| Crystal | Space group | System | lab value | Theory | Remark | Result |
|---|---|---|---|---|---|---|
| lithium cobalt fluoride LiCoF4 | P2_1/c | -2% [100] uniaxial strain | - | GGA-PBE | not the ground state | maximum first-shell Li–neighbour separation r_max 2.118 Å; strain averaged over the two transverse directions 0.563 % |
| CeNiSn intermetallic | Pnma | relaxed from Pnma | volume = 21.77 Å³/atom (diffraction) | GGA-PBEsol | - | average volume per atom 20 Å³/atom |
| tungsten molybdenum sulfide WMo3S8 | Pmm2 | sheared by +1.8% between the [100] and [010] axes | - | HSE | - | calculated band gap Eg 1.3 eV |
| barium hafnium zirconium oxide Ba3HfZr2O9 | P4/mmm | - | - | GGA-PBEsol | - | calculated band gap Eg 3.2 eV |